Formula, Symmetry, Case, Theory, Theoretical Eg^dir [eV], lab value
KScSe2, R-3m, "(11-20) surface plane, 5.9 Å slab", DFT-LDA, 1.135, -
CaAg2GeS4, I222, -, PBEsol+D3(BJ), 0.574, -
SrZnBiH, P3m1, "(11-20) surface, 11.2 Å film", HSE06 hybrid DFT, 1.725, -
YScCSe, R3m, -, r2SCAN+rVV10, 0.771, -
SrO2, Immm, "(100) surface plane, 10.5 Å slab", HSE06 hybrid DFT, 3.356, -
Ga5PAs4, Imm2, "(100) surface plane, 7.9 Å slab", GGA-PBEsol, 0.965, "GaP0.2As0.8 (alloy, F-43m): band gap 1.67 eV (polycrystal, 1e+17 carriers per cm³, 300 K, direct, electroreflectance)"
Cu2SiS3, Fdd2, -, GGA-PBEsol, 0.925, Cu2SiS3 (Cc): band gap 2.56 eV (powder)
CuSbTe, Pnma, "(110) surface, 8.2 Å film", GGA-PBEsol, 0.685, -
double perovskite MgLa2PtO6, -, "(010) surface plane, 5.6 Å slab", r2SCAN meta-GGA, 0.740, -
Cd4HgSeTe4, Imm2, "(100) surface, 9.1 Å film", HSEsol, 1.884, -
Ga2Al2BAs5, R3m, -, HISS, 1.123, -
CdGeN2, -, "(010)-cut slab, slab thickness of about 14 Å, indexed in the ordered cell, Cd atoms nearest the surface replaced with Mg", HISS, 3.058, -
LuScS2Br2, Pmm2, -, MS-B86bl, 2.623, -
In3P2As, Cc, "(010) surface plane, 12.6 Å slab", HSE06 hybrid DFT, 1.605, -
Ag2HgGeSe2Te2, Fmm2, -, HSE06 hybrid DFT, 0.257, -
Mg5S4Se, I4/mmm, "(100) surface, 3.7 Å film", SG4, 1.754, -
PbSn2SSe2, I4/mmm, "(110) surface plane, 5.9 Å slab", r2SCAN meta-GGA, 1.172, -
Ga2Al3N5, I4/mmm, -, BLYP, 2.899, "Ga2Al3N5 (alloy, P63mc): band gap 5.0 eV (film, 10 K, band-edge photoluminescence peak)"
TlCuS, P4/nmm, -, r2SCAN+SOC, 0.850, -
TiSn2S6, R-3, "atomically thin sheet, number of layers: 1", r2SCAN+D3(BJ), 0.972, -
fluorite-type UN2, -, "(111) surface plane, 12.1 Å slab", r2SCAN meta-GGA, 1.056, -
SnTiO3, P2_1/m, "(010) surface plane, 5.6 Å slab", PBEsol+U, 2.804, -
Cu2CdGeS4, I-42m, "(100) surface plane, 8.2 Å slab", HSE06 hybrid DFT, 1.483, "bulk Cu2CdGeS4 (orthorhombic, Pmn21): band gap 2.05 eV"
Hf2SSe3, P2/m, "atomically thin sheet, 2L", HISS+SOC, 1.534, "bulk Hf2SSe3 (alloy, P-3m1): band gap 1.35 eV (300 K, optical absorption edge)"